DFT results

We ran GGA-PBEsol on ordered TiGa0.5Al0.5 (space group Cmmm) (-1.5% biaxial strain in the (100) plane) (remark: doubtful) and found that its longest Ga bond length in the first coordination shell is 2.817 Å.
We ran HSE06@PBE on Cs2Pb2Br3I3 (space group Pmm2) and found that its calculated lowest direct bandgap is 2.137 eV. As measured, Cs2Pb2Br3I3 (alloy, Pnma) has a band gap of 2.17 eV (film, 295 K, optical absorption).
We ran DFT-LDA on delta3-MoN (+4.5% shear strain between [0001] and [1-100]) (remark: doubtful: the cells may differ in a second way, such as a distortion that only some of them made, so their differences needn't come from the stated change) and found that its density of states N(E) averaged over approximately E_F ± 0.4 eV is 0.411 states/eV per atom.
When ordered Cd0.25Zn0.75Te (space group P-4m2) is calculated with PBEsol0, the calculated lowest direct bandgap is 2.666 eV.
We ran GGA-PBE on CuInO2 (space group P4mm) (remark: doubtful) and found that its cell parameter along the c axis is 3.292 Å.
When ordered Hf0.5Ti0.5S2 (space group P2/m) is calculated with GW (G0W0 from PBE) (remark: doubtful: the step to a band edge, which was taken from another method's bands, may not hold here), the calculated lowest direct bandgap is 1.275 eV.
When W3MoS2Se6 (space group Pm) (+4.5% uniaxial strain along [010], other dimensions held) is calculated with PBE+D3(BJ), the avg. NN distance r_NN is 2.471 Å, the shortest Mo–X distance (X in the first shell) is 2.406 Å and the longest Mo bond length in the first coordination shell is 2.553 Å.
When Sr2VRuO6 (space group P-1) is calculated with PBE+U, the magnetic moment per atom is 0.10 μB/atom.
When PtSSe (space group C2/m) (-2.4% biaxial strain in the (001) plane) is calculated with DFT-LDA (remark: doubtful), the density of states N(E) averaged over approximately E_F ± 0.2 eV is 0.193 states/eV per atom.
We ran HSE06@PBE on α-AlAsO4 and found that its calculated lowest direct bandgap is 5.964 eV.
We ran GGA-PBE on ordered ZnS0.75Se0.25 (space group P3m1) (-1% uniaxial strain along [0001]) and found that its reciprocal of the direction-averaged inverse hole effective mass is 0.389 m_e.
We ran GGA-PBE on ZrTi2GeO8 (space group P2) (-1.5% uniaxial strain along [010]) and found that its cell volume per atom is 12.2 Å³/atom.
When InGaPAs (space group Cm) is calculated with DFT-LDA, the formation enthalpy is -0.26 eV per atom.
We ran PET-MAD-S 1.6+D3(BJ) (machine-learned potential) on BiSb3Te6 (space group R3m) (+2.4% uniaxial strain along [1-100]) and found that its strain energy is 2.291 meV/atom and its uniaxial stress (tension positive) is 0.932 GPa.
We ran GW (G0W0 from PBE) on rutile (TiO2) (+2% uniaxial strain along [001], other dimensions held) and found that its calculated lowest direct bandgap is 3.119 eV. Experiment gives unstrained TiO2 (rutile, P42/mnm) a smallest direct gap of 3.2 eV.
We ran GGA-PBE on Sn4S7Se (space group R3m) and found that its cell length a is 7.537 Å, its cell parameter along the c axis is 18.24 Å, its crystallographic density D_x is 4.321 g/cm3 and its avg. NN distance r_NN is 2.613 Å.
We ran SCAN on La2MnAlO6 (space group P4/mmm) (remark: doubtful) and found that its spin polarisation near the Fermi level is 71.26 %.
We ran MACE-MPA-0 (machine-learned potential) on LuTaO4 (space group P2/c) (+1.5% uniaxial strain along [100]) and found that its strain energy is 1.484 meV/atom and its uniaxial stress (tension positive) is 2.579 GPa.
We ran GGA-PBE on B1 MgO (+1.2% biaxial strain in the (111) plane) and found that its relative permittivity ε_r (electronic contribution, averaged over directions) is 3.192, its mean long-wavelength refractive index is 1.787 and its Δn (n_e − n_o) is -0.006. In experiments on unstrained MgO (Fm-3m), the refractive index is 1.66 (at 4300 nm, 298 K). In experiments on unstrained MgO (rocksalt, Fm-3m), the electronic permittivity is 2.94.
We ran PET-MAD-S 1.6 (machine-learned potential) on SrGaAl2Si (space group P-3m1) and found that its modulus of rigidity (Hill average) is 22.61 GPa, its VRH Young's modulus is 59.57 GPa, its second-order elastic constant C11 is 98.84 GPa, its second-order elastic constant C12 is 35.87 GPa, its second-order elastic constant C13 is 31.72 GPa and its second-order elastic constant C33 is 92.88 GPa.
When ordered AlP0.4As0.6 (space group R3m) is calculated with MACE-MPA-0+D3(BJ) (machine-learned potential), the second-order elastic constant C44 is 33.16 GPa.
We ran PET-OMAD-S (machine-learned potential) on NbZrN2 (space group P-6m2) and found that its cell volume per atom is 11.0 Å³/atom.
We ran vdW-DF2 on high quartz (SiO2) (+3.6% shear strain between [0001] and [11-20]) (remark: doubtful) and found that its reciprocal of the direction-averaged inverse hole effective mass is 2.362 m_e.
We ran GGA-PBE on SiGe (space group P21/m) (+2.4% biaxial strain in the (001) plane, other dimensions held) and found that its strain energy is 14.22 meV/atom and its average in-plane stress (tensile positive) is 4.085 GPa.
We ran r²SCAN on CdHgSSe (space group Pmm2) (+2.4% biaxial strain in the (001) plane) and found that its cell volume per atom is 27.8 Å³/atom.
We ran r²SCAN on InAlSb2 (space group R3m) (+4.5% shear strain between [1-100] and [0001]) and found that its frequency of the lowest Γ-point optical mode (negative values denote imaginary frequencies) is 42.00 cm⁻¹.
We ran MACE-MPA-0 (machine-learned potential) on ordered Si0.5Ge0.3Sn0.2 (space group R3m) and found that its modulus of rigidity (Hill average) is 31.90 GPa, its VRH Young's modulus is 83.17 GPa, its second-order elastic constant C11 is 113.5 GPa, its second-order elastic constant C12 is 48.88 GPa, its second-order elastic constant C13 is 44.37 GPa and its second-order elastic constant C33 is 134.2 GPa.
We ran revPBE on rock-salt TiN (-4.5% biaxial strain in the (001) plane, other dimensions held) and found that its density of states N(E) averaged over approximately E_F ± 0.2 eV is 0.382 states/eV per atom, its average electron speed at the Fermi level is 7.572 10⁵ m/s, its strain energy is 97.76 meV/atom and its average in-plane stress (tensile positive) is -40.64 GPa.
When Mn2OSe (space group I-4m2) is calculated with r²SCAN (remark: not the ground state; doubtful: it includes the strain energy of another functional's geometry), the formation enthalpy is -0.83 eV per atom.
We ran GGA-PBE on a free-standing 2D crystal of PtZrTiS6 and found that its reciprocal of the direction-averaged inverse hole effective mass is 0.440 m_e.
When HfW3Mo2N6 (space group P-3m1) is calculated with GGA-PBEsol, the formation enthalpy is -0.67 eV per atom.
We ran PET-MAD-S 1.6 (machine-learned potential) on PbZnSSe (space group R3m) and found that its cell volume per atom is 28.3 Å³/atom.